Computed values

crystal, symmetry, system, theory, remark, result, experiment
IrTe2, Pa-3, "(001) surface, 13.1 Å film", GGA-PBE, -, surface energy 0.37 J/m2, -
MgZnO2, R-3m, "(11-20) surface, 8.9 Å film", TPSS, -, electron affinity 3.31 eV, -
Mo5As4, I4/m, -, GGA-PBEsol, -, density of states within about 0.4 eV of the Fermi level 0.490 states/eV per atom, -
RuTiBa₂O₆, "P4/mmm, No. 123", "H-for-O substitution (H_O) (next to 1 Ru and 1 Ti), 8.33% H", vdW-DF-cx, -, density of states within about 0.4 eV of the Fermi level 0.334 states/eV per atom; spin polarisation near the Fermi level -1.41 %; net spin moment of the cell 0.827 μB; largest spin moment on one atom 0.291 μB, -
ordered Ga₀.₂Al₀.₈Sb, "R3m, No. 160", -, GGA-PBEsol, without LO-TO splitting, highest zone-center phonon 326 cm-1, -
(110)-oriented cubic CdF₂ surface, -, 3.9 Å film, GGA-PBE, -, mean distance to the nearest neighbour 2.255 Å; distance between the film's outermost nuclei 2.082 Å; shortest distance between two atoms 2.255 Å, -
(100)-oriented TaLaO₄ surface, "I4̄m2, No. 119", 4.0 Å film, GGA-PBE, -, ionization potential 6.49 eV, -
(100)-oriented AlMn₂As surface, "P2₁, No. 4", 4.7 Å film, GGA-PBE, -, calculated band gap 0.00 eV, -
ordered Sn₁.₅Ge₁.₅N₄, "P6̄, No. 174", "neutral H interstitial defect (Hᵢ), 28-atom cell", GGA-PBEsol, -, net spin moment of the cell 1 μB; largest spin moment on one atom 0.856 μB, -
Pb₃SSe₂, "Immm, No. 71", -, GGA-PBE, -, lattice constant a 4.344 Å; lattice constant b 6.156 Å; lattice constant c 13.04 Å; density 7.728 g/cm³; mean distance to the nearest neighbour 3.047 Å; shortest distance between two atoms 3.015 Å, -
HfTiO4, C2/m, "(001) surface, 21.7 Å film", GGA-PBEsol, -, ionization potential 6.85 eV, -
Si2CGe, R3m, "(11-20) surface, 5.3 Å film", PBE+D3(BJ), -, work function 4.88 eV, -
In₂ZnSe₄, "I4̄, No. 82", "neutral Se interstitial (Seᵢ), 35-atom cell", B3LYP, -, calculated widest gap near the Fermi level 2.041 eV; calculated gap between filled and empty levels 2.041 eV, "undoped In2ZnSe4 (defect chalcopyrite, I-4): band gap 1.82 eV (photoelectric)"
Si3Ge2Sn, P3m1, "In substituting for Si (next to 1 Ge and 3 Si), 1 in 12", GGA-PBEsol, -, lattice constant a 4.056 Å; lattice constant c 9.979 Å; mean distance from the doped site to its 4 nearest neighbours 2.557 Å; change in volume per atom 1.974 %, -
(001)-oriented InSc₂N₃ surface, "Immm, No. 71", 14.5 Å film, GGA-PBE, -, electron affinity 3.33 eV, -
(112̄0)-oriented ZnMg₂O₃ surface, "P3̄m1, No. 164", 6.0 Å film, PBE+D3, -, electron affinity 3.47 eV, -
(001)-oriented RbF surface, "Fm3̄m, No. 225", 8.2 Å film, LAK, -, ionization potential 6.15 eV, -
MoSeTe, Pmma, -, HSE06@PBE, -, calculated smallest direct gap 1.249 eV, -
chalcopyrite MgSiAs₂, -, "neutral antisite Mg on the Si sublattice (Mg_Si), 32-atom cell", r²SCAN, -, mean outward shift of the defect site's first shell of neighbours 0.200 Å; largest shift of a host atom 0.209 Å, -
Sn₃AlZr₅, "P6₃/mcm, No. 193", -, GGA-PBEsol, -, density of states within about 0.4 eV of the Fermi level 0.616 states/eV per atom, -
(001)-oriented B20 MnGe surface, -, 9.4 Å film, rSCAN, -, calculated band gap 0.00 eV, "bulk MnGe (P213): band gap 0 eV (a metal, no gap)"
Al₄Tl₄P₄Sb₃As, "P3m1, No. 156", -, PBEsol+D3(BJ), doubtful: it includes the strain energy of another functional's geometry, energy of mixing from TlAlPAs and TlAlPSb in the P3m1 structure 4.935 meV/atom, -
(112̄0)-oriented MoLiC₂ surface, "R3̄m, No. 166", 6.1 Å film, r²SCAN, -, density of states within about 0.2 eV of the Fermi level 0.191 states/eV per atom, -
LaNaO₂, -, "(110) surface slab, about 8 Å thick, with Lu for the outermost La", GGA-PBE, -, mean distance to the nearest neighbour 2.233 Å; height between the outermost atoms 6.629 Å; distance from a replaced site to the nearest atom of the rest of the film 2.104 Å, -
MgB₂TiO₆, "R3̄, No. 148", "neutral antisite Mg on the Ti sublattice (Mg_Ti), 40-atom cell", WC, -, net spin moment of the cell 2 μB; largest spin moment on one atom 0.189 μB, -
(001)-oriented YLaO₃ surface, "C2/m, No. 12", 17.2 Å film, HSE, -, calculated band gap 4.74 eV, -
zincblende BN, -, -, r²SCAN, -, lattice constant a 3.610 Å, "a = 3.616 Å (cubic, 300 K)"
scheelite HfGeO₄, -, "neutral antisite Ge on the Hf sublattice (Ge_Hf), 24-atom cell", LDA, -, calculated widest gap near the Fermi level 1.831 eV; calculated gap between filled and empty levels 1.831 eV, -
Mg2GeSiO6, R3, "neutral Mg-on-Si antisite, 40-atom cell", GGA-PBE, -, mean outward shift of the defect site's first shell of neighbours 0.209 Å; largest shift of a host atom 0.263 Å, -
Al₂Ga₂Sb₃As, "Fmm2, No. 42", -, GGA-PBE, -, formation energy -0.21 eV/atom, -
(101̄0)-oriented wurtzite AlAs surface, -, 10.4 Å film, r²SCAN, -, ionization potential 5.60 eV, AlAs (F-43m): ionisation energy 6 eV
YScSi₂O₇, "C2, No. 5", -, r²SCAN, doubtful, hole mass (harmonic mean over directions) 2.329 m_e, -